With LDA, we obtain for InGaO3 II a volume of 11 Å3/atom. In experiments on InGaO3 (P63/mmc), the volume is 11.42 Å³/atom (diffraction).
Calculations on CuNbO3 (C2/m) with r2SCAN yield a formation energy per atom of -2.2 eV per atom.
Calculations on the (210) beta-Ta3Ge surface with r2SCAN (remark: perhaps lowered by a distortion) yield a γ_surf of 2.5 J/m^2.
Calculations on PdCO3 (P-3m1) with r2SCAN+rVV10 yield a formation energy per atom of -0.9 eV per atom.
With HSE06, as a correction to r2SCAN+rVV10, we obtain for the (0001) NiNb3F18 surface (R-3) a HSE06 depth of the valence band maximum below the vacuum level of 11.83 eV and a hybrid-functional (HSE06) electron affinity at the most stable facet of 8.53 eV.
With r2SCAN, we obtain for Al3TiN4 (Pmn2_1) a net spin moment of 0.0 μB per atom.
Calculations on Ti2V3CrB2C4 (Amm2) with r2SCAN yield a theoretical density of 5.52 g cm⁻³, a formation energy with respect to competing phases of 24 meV/atom, a cohesive energy E_c of 6.55 eV per atom and a Fermi-level density of states of 0.34 per eV per atom.
Calculations on Ni6IrCu (P-6m2) with r2SCAN yield a theoretical density of 11.27 g cm⁻³, a formation energy with respect to competing phases of 38 meV/atom, a cohesive energy E_c of 4.83 eV per atom and a Fermi-level density of states of 1.02 per eV per atom.
With r2SCAN+U, we obtain for NiGeTeO6 (P312) a maximum on-site magnetic moment of 1.76 μ_B, a volume magnetization μ_0M of 0.00 T and a min(E_non-FM) − E_FM of -6 meV per magnetic atom.
Calculations on the (10-1) Mn9Pd10Ge8 surface (Cm) with r2SCAN yield a γ_surf of 1.2 J/m^2.
With r2SCAN+D4, we obtain for tantalum ditelluride (TaTe2) (P-1) an elastic shear modulus of 18 GPa and a Young's modulus of 44 GPa.
With HSE06, we obtain for MgAu2TiO4 (C2/m) a calculated smallest direct gap of 1.36 eV, a calculated energy gap including spin-orbit interaction of 1.17 eV, a theoretical density of 8.86 g cm⁻³ and a formation energy with respect to competing phases of 63 meV/atom.
With r2SCAN, we obtain for CsNi14Al8P2 (P4/mmm) a weighted surface energy of the Wulff shape of 0.75 J/m^2, a proportion of the equilibrium particle surface occupied by the dominant facet type of 67 %, a Wulff shape flatness of 4.25, an elongation of the Wulff polyhedron of 1, an ECS sphericity of 0.66 and an energy of formation of a 5 nm nanocrystal of -0.451 eV per atom.
Calculations on Rb3Ba4Ca8Si5As2 (P4/mmm) with r2SCAN+rVV10 yield a compression modulus of 20 GPa.
Calculations on iron(III) tantalate (FeTaO4) (P2/c) with HSE06 yield a maximum on-site magnetic moment of 4.06 μ_B, a volume magnetization μ_0M of 0.00 T and a min(E_non-FM) − E_FM of -12 meV per magnetic atom. Experiment gives FeTaO4 (P42/mnm) an ordered moment of 2.96 μB (for Fe, 77 K).
Calculations on KLi2Sb (Fm-3m) with the study of doping limits (r2SCAN+rVV10, against HSE06's band edges) yield a lowest Fermi level attainable by p-type doping, referenced to the VBM of -0.64 eV and an n-type Fermi-level pinning position below the conduction band edge of 1.40 eV.
With PBEsol, we obtain for Na7O2(PO4) (P213) a compression modulus of 50 GPa.
Calculations on Ag2CuAsS4 (I-4) with HSE06 yield a calculated smallest direct gap of 1.34 eV and a calculated energy gap including spin-orbit interaction of 1.33 eV.
Calculations on Li2Ta3N4 (P6_3/mmc) with r2SCAN yield a volume of 10 Å3/atom.
Calculations on the (102) YBiO4 surface (Pbcm) with HSE06, as a correction to r2SCAN+rVV10 (remark: the crystal distorts in a learned potential) yield a HSE06 depth of the valence band maximum below the vacuum level of 8.28 eV and a hybrid-functional (HSE06) electron affinity at the most stable facet of 5.67 eV.
Calculations on GaCrO3 (C2/m) with HSE06 yield a calculated bandgap energy of 4.5 eV.
With r2SCAN+rVV10, we obtain for Ac4TeSeS4 (P21/m) a formation energy per atom of -2.4 eV per atom.
With r2SCAN, we obtain for Er3Zn4Si4 (C2/m) a formation energy per atom of -0.5 eV per atom.
Calculations on Cs6SiTeF8 (Fm-3m) with r2SCAN+rVV10 yield an elastic shear modulus of 14 GPa and a Young's modulus of 35 GPa.